[OFR2] MnCu2Sn in I4/mmm (remark: not the ground state): calculated VBM–CBM gap = 0.00 eV
[r2SCAN+D3(BJ)] HNiS2 in Pmn21: 589 nm reflectivity = 39.20 %, real refractive index (589 nm) = 2.997, k (589 nm) = 1.935, real refractive index (193 nm) = 1.503, k (193 nm) = 0.959
[DFT-PBEsol] Lu2NiIrAl4 in Amm2, +1.5% biaxial strain in the (010) plane: DOS near EF (about ±0.2 eV) = 0.524 states/eV per atom, energy relative to the unstrained structure = 3.523 meV/atom, mean biaxial stress (tension positive) = 2.165 GPa
[rVV10] C26H26Cl2N2S3 in P-1: E_f = -0.10 eV per atom
[DFT-HSE06] tetragonal YNbO4 in I41/a: calculated VBM–CBM gap = 5.57 eV [measured: YNbO4 (monoclinic fergusonite, C2/c): band gap 4.55 eV (powder, UV-vis diffuse reflectance)]
[DFT-PBEsol] Fe3Ir2PdNi6 in Pmm2, under biaxial strain of -2.4% in the (001) plane: maximum distance from Ni to its first-shell neighbors = 2.633 Å, strain component in the direction normal to (001) = 2.645 %
[PET-OMat-S (machine-learned potential)] IrCo4Ni3 in P3m1: VRH shear modulus G = 101.5 GPa, Young's modulus E in the Hill approximation = 262.8 GPa, elastic stiffness constant C11 = 372.6 GPa, elastic stiffness constant C12 = 162.9 GPa, elastic stiffness constant C13 = 116.6 GPa, elastic stiffness constant C33 = 375.2 GPa
[rev-vdW-DF2] VNbO5 in P4/nmm, [100] axis strained uniaxially by -0.75%: harmonic average of the effective mass of holes over crystal directions = 2.370 m0, energy relative to the unstrained structure = 0.319 meV/atom, applied uniaxial stress (σ > 0 for tension) = -1.002 GPa
[DFT-r2SCAN] NbIr2Co in P4/mmm: wavenumber of the lowest-lying optical phonon at the Brillouin zone centre (negative if imaginary) = 125.7 cm⁻¹
[DFT-r2SCAN] Ca2AgCuS2F2 in P-4m2, on the lattice of Sr2AgCuS2F2: median energy of optical excitations = 5.839 eV
[PBEsol+DMFT] Mn5Ga2C3 in R-3m: largest local d moment surviving at long times in the paramagnet = 1.668 μ_B, highest instantaneous on-site magnetic moment of the d electrons = 2.402 μ_B
[SevenNet-0+D3(BJ) (machine-learned potential)] Li5HCl4 in I4/mmm, [110] axis strained uniaxially by +1%: energy relative to the unstrained structure = 0.279 meV/atom, applied uniaxial stress (σ > 0 for tension) = 0.596 GPa